Calculated properties

r2SCAN predicts that a (2 1 1)-oriented surface of Mo₃Ni (Pm-3n, cubic) (no spin) has a surface energy γ of 2.83 J/m2.
r2SCAN predicts that the (12-38) surface of Fe6AlGe (R-3m) has a surface energy γ of 2.02 J/m2.
r2SCAN gives Sc3ReO (Pm-3m) a magnetic moment of 0.00 Bohr magnetons per atom.
the study of a defect (r2SCAN+rVV10, against HSE06's band edges) gives C on As's site in Sr3Ga2As4 (C2/c) an E_f(defect) at EF = (EV + EC)/2 for the most favorable chemical potentials of 2.30 eV.
HSE06 predicts that Mg2SnGeN4 (Pmn21) (remark: without LO-TO splitting) has an ω_max(Γ) of 748 cm⁻¹.
r2SCAN+rVV10 gives Cs₂LiScCl₆ (Fm-3m, cubic) a cell volume per atom of 26.3 Å³ per atom. In experiments on Cs2LiScCl6 (R-3m), the volume is 27.66 Å³/atom (diffraction).
r2SCAN predicts that a (1 0 -1)-oriented surface of β-ZnP₂ has a surface energy γ of 0.77 J/m2.
r2SCAN with spin-orbit coupling predicts that Zn₃BeTe₄ (I-42m, tetragonal) has a r²SCAN linear spin-splitting constant α_CBM of 0.25 eV Å, a Rashba contribution to the spin texture at the conduction band edge (r2SCAN) of 100 %, a fraction of the CBM spin texture along a single axis (r2SCAN) of 50 %, a r2SCAN overall share of conduction-band-edge spins along a single axis of 50 % and a valley splitting at the valence band maximum (r2SCAN) of 0.000 meV.
the study of adsorption in HSE06+D4 (starting from r2SCAN's structures) gives the (001) surface of NiFe2O4 (P4122) (slab: large) an energy of adsorption of OH from the D4-corrected HSE06 hybrid functional of 0.098 eV.
r2SCAN predicts that Sc₂AlSi (Amm2, orthorhombic) has a density of 3.07 g/cm3, a formation energy ΔEcp relative to the most competing phases of 55 meV per atom, a crystal binding energy relative to isolated atoms of 4.74 eV per atom and a Fermi-level density of states of 0.58 per eV per atom.
r2SCAN predicts that a (2 1 1)-oriented surface of HfMoZn₄ (F-43m, cubic) has a surface energy γ of 2.02 J/m2.
HSE06 predicts that Ge₂TeS (P2₁/m, monoclinic) has a theoretical minimum direct band gap of 1.00 eV and a theoretical band gap including spin-orbit coupling of 0.67 eV.
r2SCAN predicts that pyrite-type PdAs₂ has a shear modulus G of 64 GPa and a Young's modulus of 163 GPa.
r2SCAN gives GdNiZn (Pnma, orthorhombic) a shear modulus G of 22 GPa and a Young's modulus of 61 GPa.
optB86b-vdW predicts that Zr₂SiAsTe₂ (P-4m2, tetragonal) has a formation enthalpy of -0.88 eV per atom.
optB86b-vdW gives ScSe₃ (Cmcm, orthorhombic) a cell volume per atom of 21.1 Å³ per atom.